Simulation summary

MACE-MPA-0 (machine-learned potential) run on SiO2 (space group P6222) finished: atomic volume = 14.0 Å3/atom [observed: volume = 13.23 Å³/atom (diffraction)]
r2SCAN+D3(BJ) run on C5H4N2Se2 (space group P21/m, #11), 1.5 GPa finished: atomic volume = 11.0 Å3/atom
rev-vdW-DF2 run on Cr1 P2 Se6 (space group R3, #146) finished: atomic volume = 24.0 Å3/atom
GFN1-xTB (tight binding) run on Ag1 Cu2 I4 (space group P-42m, #111), +1% (110) biaxial strain finished: atomic volume = 33.6 Å3/atom
rev-vdW-DF2 run on Te2 Ti1 (space group P63/mmc, #194) finished: atomic volume = 27.4 Å3/atom [observed: Te2 Ti1 (P-3m1): volume = 26.76 Å³/atom (diffraction)]
rVV10 run on SnReS4 (space group C2/m) finished: atomic volume = 21.4 Å3/atom
r²SCAN run on Bi1 Ga2 Sr2 (space group Cmmm, #65), +2% (001) biaxial strain finished: atomic volume = 30.1 Å3/atom
r2SCAN+rVV10 run on Rh1 Y1 Zn4 (space group F-43m, #216) finished: atomic volume = 15.3 Å3/atom